DFT results

Calculations on chalcopyrite-type LiPN$_{2}$ (at 5 GPa) with PBEsol+D3 yield a hole mass (harmonic mean over directions) of 1.201 m_e.

With GGA-PBEsol, we obtain for rock-salt TiC [Fm-3m] a volume of 10 Å³ per atom. As measured, it has a volume of 10.13 Å³/atom (diffraction).

With LDA (VWN), we obtain for delafossite CuRhO$_{2}$ [R$\bar{3}$m, no. 166] (+1.6% biaxial strain in the (0001) plane) a calculated band gap of 0.6 eV. Experiment gives CuRhO2 (R-3m) an optical gap of 1.9 eV (roughly, at an unstated temperature, by diffuse reflectance, on a powder).

With WC, we obtain for rock-salt NaCl [Fm-3m] a calculated band gap of 5.0 eV. In the lab, it shows a band gap of 9.0 eV.

Calculations on Al$_{2}$PAs [P$\bar{4}$m2, no. 115] (+2% biaxial strain in the (001) plane) with HSE06@PBE yield a calculated smallest direct gap of 1.942 eV.

Calculations on B$_{4}$P$_{3}$N [P$\bar{4}$3m, no. 215] with GFN1-xTB (tight binding) yield a volume of 10 Å³ per atom.

Calculations on AlB2-type ScB$_{2}$ with GGA-PBEsol yield a density of states within about 0.4 eV of the Fermi level of 0.301 states/eV per atom, a shear modulus (Hill average) of 203.1 GPa, a Young's modulus (Hill average) of 455.4 GPa, an elastic constant C11 of 513.1 GPa, an elastic constant C12 of 50.94 GPa and an elastic constant C13 of 75.70 GPa. When it is measured, the Young's modulus is 480 GPa (experiment quoted from Levchenko et al.).

Calculations on B1 InSe with PBEsol+D3 yield a calculated band gap of 0.0 eV. Measurements on InSe (γ (InSe-I)) find a band gap of 1.27 eV (298 K).

Calculations on hexagonal diamond (C) with PET-OMAD-S (machine-learned potential) yield an elastic constant C44 of 433.8 GPa, a Poisson's ratio (Hill average) of 0.086, a Vickers hardness (empirical estimate) of 74.19 GPa, a longitudinal speed of sound in a polycrystal of 17.51 km/s, a transverse speed of sound in a polycrystal of 11.79 km/s and an elastic Debye temperature of 2152 K. Experimentally, C (cubic, Fd-3m) has a transverse speed of sound of 12.304 km/s (0 K). Experimentally, C (diamond) has a Debye temperature of 2230 K (mostly from low-temperature calorimetry). Experimentally, C (diamond, Fd-3m) has a Poisson's ratio of 0.07 (298 K), a Vickers hardness of 10000 kgf/mm² and a longitudinal speed of sound of 18000 m/s (average value).

With DFT-LDA, we obtain for K$_{2}$Li$_{2}$TeS [Imma, no. 74] (remark: doubtful) a hole mass (harmonic mean over directions) of 0.946 m_e.

Calculations on Na$_{2}$HgO$_{2}$ [I4/mmm, no. 139] with GGA-PBEsol yield a lattice constant a of 3.408 Å, a lattice constant c of 13.31 Å, a density of 5.985 g/cm³ and a mean distance to the nearest neighbour of 2.119 Å. Experimentally, it has a = 3.42, c = 13.32 Å (diffraction).

Calculations on LaZn [Pm-3m] (-1.5% biaxial strain in the (110) plane, other dimensions held) with GGA-PBEsol (remark: without LO-TO splitting) yield a highest zone-center phonon frequency of 134 cm⁻¹.

With PW91, we obtain for V$_{3}$Co [Pm$\bar{3}$n, no. 223] a volume of 13 Å³ per atom.

Calculations on CsK$_{3}$F$_{4}$ [Pm$\bar{3}$m, no. 221] with GGA-PBE yield a mean electron effective mass of 0.52 electron masses.

With GLLB-SC, we obtain for BaO [Fm-3m] (on the lattice of SrO) a mean electron effective mass of 0.47 electron masses. When unstrained BaO (phase not stated) is measured, the electron mass is 0.86 m_e (500 to 700 K, polaron, Hall mobility).

With GGA-PBEsol, we obtain for sudburyite (PdSb) [P63/mmc] an elastic constant C44 of 45.01 GPa, a Poisson's ratio (Hill average) of 0.371, a longitudinal speed of sound in a polycrystal of 4.230 km/s, a transverse speed of sound in a polycrystal of 1.916 km/s and an elastic Debye temperature of 236.4 K.

With HSE06 hybrid DFT, we obtain for InAl$_{2}$SbAs$_{2}$ [I$\bar{4}$m2, no. 119] a calculated smallest direct gap of 1.455 eV.

With GGA-PBEsol, we obtain for Al3PAs2 [P3m1] (+2% biaxial strain in the (10-10) plane, other dimensions held) a hole mass (harmonic mean over directions) of 0.259 m_e, an energy relative to the unstrained cell of 9.683 meV/atom and a mean in-plane stress, positive in tension of 3.404 GPa.

With GGA-PBE, we obtain for hcp Sc a volume of 25 Å³ per atom. Experiment gives it a volume of 24.97 Å³/atom (diffraction).

Calculations on WNb [Pm-3m] with r2SCAN meta-GGA yield a density of states within about 0.2 eV of the Fermi level of 0.608 states/eV per atom, a Drude plasma energy (mean over directions) of 8.253 eV and a resistivity times mean free path, ρλ (mean over directions) of 6.801 10⁻¹⁶ Ω m².

With PBE+D3(BJ), we obtain for SiC [P3m1, no. 156] (+0.75% biaxial strain in the (0001) plane) an energy relative to the unstrained cell of 2.071 meV/atom and a mean in-plane stress, positive in tension of 4.078 GPa.

With GGA-PBEsol, we obtain for 3R-CaGe2 [R-3m] a density of 4.385 g/cm³, a mean distance to the nearest neighbour of 2.711 Å, a lattice constant a of 3.949 Å, a lattice constant c of 15.59 Å and a mean distance from the Ge site to its 3 nearest neighbours of 2.535 Å.

With GGA-PBEsol, we obtain for YB$_{2}$C$_{2}$ [P4/mbm, no. 127] a formation energy of -0.5 eV per atom.

With PET-MAD-S 1.6 (machine-learned potential), we obtain for Na$_{2}$F [P$\bar{3}$m1, no. 164] a volume of 20 Å³ per atom.

With PET-OMAD-S (machine-learned potential), we obtain for RbNaBr$_{2}$ [P4/mmm, no. 123] a volume of 34 Å³ per atom.

Calculations on TlYSe$_{2}$ [I4/mcm, no. 140] with GGA-PBEsol (remark: without LO-TO splitting) yield a highest zone-center phonon frequency of 222 cm⁻¹.

With GGA-PBEsol, we obtain for PtAgCu$_{2}$ [I$\bar{4}$m2, no. 119] a lattice constant a of 3.758 Å, a lattice constant c of 7.749 Å, a density of 13.05 g/cm³ and a mean distance to the nearest neighbour of 2.657 Å.

Calculations on CoAl [Pm$\bar{3}$m, no. 221] (on the lattice of IrAl) with GGA-PBEsol (remark: without LO-TO splitting) yield a highest zone-center phonon frequency of 239 cm⁻¹.

With GGA-PBE, we obtain for AlB2-type VB$_{2}$ a resistivity times mean free path, ρλ (in the basal plane) of 7.620 10⁻¹⁶ Ω m² and a resistivity times mean free path, ρλ (along c) of 6.418 10⁻¹⁶ Ω m².

With PET-OMAD-S (machine-learned potential), we obtain for W$_{4}$Ti [R$\bar{3}$m, no. 166] a volume of 16 Å³ per atom.

With r2SCAN meta-GGA, we obtain for Hg2ZnSe3 [P3m1] a formation energy of -0.4 eV per atom.

With GGA-PBEsol, we obtain for NbTa$_{2}$VC$_{4}$ [P4/mmm, no. 123] a formation energy of -0.6 eV per atom.